Simulation summary

| formula | symmetry | case | method | remark | result | experimental value |
|---|---|---|---|---|---|---|
| Mn-Fe-Pt-Co compound MnFePtCo5 | Pmmm, orthorhombic | - | MACE-MPA-0 (machine-learned potential) | - | lowest zone-centre optic mode frequency (negative when imaginary) 98.36 cm-1 | - |
| ZnGeN2 | P-6m2, hexagonal | - | PBE+D3(BJ) | - | cell volume per atom 12.7 Å³ per atom | ZnGeN2 (Pna21): volume = 11.40 Å³/atom (diffraction) |
| hexagonal LiO | P63/mmc | +0.8% uniaxial strain along [11-20] | DFT (PBE) | - | lattice constant c 7.677 angstrom; density 2.285 g cm⁻³; mean nearest-neighbor separation 1.806 angstrom; minimum first-shell distance around O 1.549 angstrom; largest O–ligand distance in the first coordination shell 1.549 angstrom; mean strain normal to the load axis -0.155 % | unstrained LiO (P63/mmc): a = 3.142, c = 7.65 Å (experimental geometry quoted from Föppl), density = 2.26 g/cm³ |
| MgTiGeO5 | Amm2 | +2.4% biaxial strain in the (010) plane | r2SCAN+rVV10 | doubtful | hole effective mass (harmonic mean over directions) 2.434 m₀ | - |
| CsCl-type CsAu | - | +1% [110] uniaxial strain | DFT (PBE) | - | lowest zone-centre optic mode frequency (negative when imaginary) 44.82 cm-1; relative permittivity εr (electronic contribution, averaged over directions) 4.945 | - |
| calcium barium oxide Ca3BaO | Pm-3m, cubic | - | DFT (PBEsol) | without LO-TO splitting | maximum zone-center phonon frequency (no LO-TO splitting) 215 cm-1 | - |
| InGa5Se4S2 | Cm, monoclinic | +3.6% equibiaxial strain in (100) | MACE-MPA-0+D3(BJ) (machine-learned potential) | - | cell volume per atom 25.1 Å³ per atom | - |
| cadmium ruthenium arsenide CdRuAs2 | R3m, rhombohedral | - | DFT (PBEsol) | - | enthalpy of formation 0.27 eV per atom | - |
| BN | P63/mmc | started as NiAs type | DFT-LDA | - | computed minimum direct band gap 5.351 eV | BN (hexagonal layered, P63/mmc): smallest direct gap = 6.36 eV (film, 300 K, photocurrent excitation spectroscopy) |
| ordered TiSi0.5Ge0.5 | Pmmm, orthorhombic | +2.4% equibiaxial strain in (100) | r2SCAN meta-GGA | - | density of states within about 0.2 eV of the Fermi energy 0.568 states/eV per atom; elastic strain energy 10.89 meV per atom; average in-plane normal stress (+ tensile, − compressive) 4.452 GPa | - |
| Al2PAs | Cc | - | DFT (PBE) | doubtful: it includes the strain energy of another functional's geometry | ΔE vs. Cm order -0.007 meV per atom | - |
| TaNb2CO2 | Cm | - | DFT (PBE) | - | density of states within about 0.2 eV of the Fermi energy 0.513 states/eV per atom | - |
| vanadium cobalt silicide VCoSi | F-43m, cubic | - | r2SCAN meta-GGA | - | cell volume per atom 13.0 Å³ per atom | VCoSi (Pnma): volume = 12.23 Å³/atom (293 K, diffraction) |
| Rb3CsCl3I | Pm-3m, cubic | -2% [110] uniaxial strain | HSE06@PBE | - | computed bandgap energy 5.37 eV | - |
| thallium iron fluoride Tl3FeF6 | Fm-3m, cubic | - | PBE+U | - | cell volume per atom 19.5 Å³ per atom | - |
| NiCu3 | R-3m | -1% biaxial strain in the (0001) plane | CHGNet 0.3.0 (machine-learned potential) | - | elastic strain energy 1.934 meV per atom; average in-plane normal stress (+ tensile, − compressive) -2.696 GPa | - |
| ordered PdGe0.5Si0.5 | Pmc21, orthorhombic | - | DFT (PBE) | - | enthalpy of formation -0.47 eV per atom | - |
| zirconium vanadium selenide ZrVSe4 | Pc, monoclinic | (001) plane strained biaxially by +1.6%, remaining dimensions unchanged | PW91 | - | density of states within about 0.4 eV of the Fermi energy 0.365 states/eV per atom; spin polarization near the Fermi level 72.46 %; largest local magnetic moment (spin contribution) 1.281 μB | - |
| Mo-Co compound MoCo | Pm-3m, cubic | - | r2SCAN meta-GGA | - | magnetization M 1.26 μB/atom | - |
| cubic NaNbO3 | - | - | SCAN | doubtful: it includes the strain energy of another functional's geometry | enthalpy of formation -2.79 eV per atom | NaNbO3 (Pbcm): formation enthalpy = -1315.9 kJ/mol (298 K) |
| copper bismuth chloride CuBiCl4 | C2/m, monoclinic | - | SevenNet-l3i5+D3(BJ) (machine-learned potential) | without LO-TO splitting | maximum zone-center phonon frequency (no LO-TO splitting) 233 cm-1 | - |
| SiGe | P21/m | - | DFT (PBEsol) | - | cell volume per atom 21.5 Å³ per atom | - |
| SiO2 | Pna21, orthorhombic | +0.8% [001] uniaxial strain | RPBE | - | computed minimum direct band gap 5.890 eV | unstrained SiO2 (P42/mnm): optical gap = 8.75 eV (single crystal, 290 K, optical absorption threshold) |
| MnCo6Pt | P4/mmm | +0.75% biaxial strain in the (100) plane | MACE-MPA-0 (machine-learned potential) | - | elastic strain energy 0.942 meV per atom; average in-plane normal stress (+ tensile, − compressive) 1.678 GPa | - |